First-principles data

ordered Co2Ge0.5Si0.5 [P4/mmm] | PBEsol (remark: without LO-TO splitting) | highest optical phonon frequency at Γ: 430 1/cm
In3Ga3P4As2 [P3m1] | r²SCAN | formation enthalpy: -0.39 eV/atom
CuAl3P2Se2 [P-4m2] | PET-OMAD-S (machine-learned potential) | VRH shear modulus G: 35.16 GPa | Hill-averaged Young's modulus: 91.51 GPa | C11: 133.1 GPa | C12: 37.42 GPa | C13: 60.98 GPa | C33: 105.8 GPa
CaZn2AlSi [Imm2] | r²SCAN | λep: 0.267 | electron mean free path (EMFP) at 300 K: 17.67 nm
Li3AlGa2O6 [P-31m] | GW (G₀W₀@r²SCAN) | computed bandgap: 7.11 eV
Nb2Ti3Ir [R-3m] | SCAN+rVV10 | density of states within about 0.2 eV of the Fermi energy: 0.901 states/eV per atom
GaBNAs [P-6m2] | SevenNet-0+D3(BJ) (machine-learned potential) (remark: doubtful: it relaxed to a cell whose proportions differ from the given one's by over 8%) | bulk modulus B0: 77 GPa
AgPN2 [I-42d] | MS0 | average volume per atom: 11.0 Å^3/atom
SiSn [P63mc], +1% biaxial strain in the (0001) plane | PBEsol | lowest Γ-point phonon frequency excluding acoustic modes (imaginary reported as negative): 28.54 1/cm
Zr2AgZn [P4/mmm] | rev-vdW-DF2 | lowest Γ-point phonon frequency excluding acoustic modes (imaginary reported as negative): 102.1 1/cm
CaPb3Te2Br4 [Pm] | rVV10 | average volume per atom: 35.0 Å^3/atom
CaGa2TiO6 [R3] | r²SCAN | average volume per atom: 10.7 Å^3/atom
SnSTe [P63mc], [1-100] axis strained by +2%, remaining dimensions unchanged | r²SCAN+rVV10 | density of states within about 0.2 eV of the Fermi energy: 0.170 states/eV per atom
ordered Mg0.5Zn0.5O [I41/amd], ε_[001] = -1.6%, uniaxial | PET-MAD-S 1.6 (machine-learned potential) | strain energy per atom: 1.400 meV/atom | longitudinal stress in uniaxial tension (+) or compression (−): -3.049 GPa
CaB2O4 [Cccm] | SevenNet-l3i5 (machine-learned potential) | average volume per atom: 9.9 Å^3/atom; vs measured: CaB2O4 (Pccn): volume 10.35 Å³/atom (diffraction)
MgLa2HfO6 [R3] | RPA@r²SCAN (remark: doubtful: it includes the strain energy of another functional's geometry) | formation enthalpy: -3.60 eV/atom
Ga2Al3P2Sb3 [R3m] | r²SCAN+SOC | computed bandgap: 0.56 eV
BaPtCd3 [I4mm] | SevenNet-l3i5 (machine-learned potential) (remark: without LO-TO splitting) | highest optical phonon frequency at Γ: 144 1/cm
Cr4PdGaS8 [F-43m] | PBEsol | lowest Γ-point phonon frequency excluding acoustic modes (imaginary reported as negative): 96.72 1/cm
BaHBrCl [Pm], (001) in-plane biaxial strain of +0.5% | LDA | computed bandgap: 4.72 eV
delafossite PdCoO2 [R-3m], +2.4% biaxial strain in (0001), no Poisson relaxation | HSE06 | computed bandgap: 0.00 eV; vs measured: unstrained PdCoO2 (R-3m): band gap 0 eV (a metal, no gap)
NaCuS [P-6m2] | SG4 | bulk modulus B0: 52 GPa
BaAuIn3 [I4mm], +2% biaxial strain in the (110) plane | r²SCAN | average volume per atom: 28.5 Å^3/atom
SrNiCuSi [P63mc] | WC | density of states within about 0.2 eV of the Fermi energy: 0.464 states/eV per atom